Computed values

formula & space group & measured & theory & lattice constant a [Å] \\
\hline
GaV4S8 & F-43m & a = 9.665 Å (295 K, synchrotron powder X-ray diffraction) & AM05 & 9.521 \\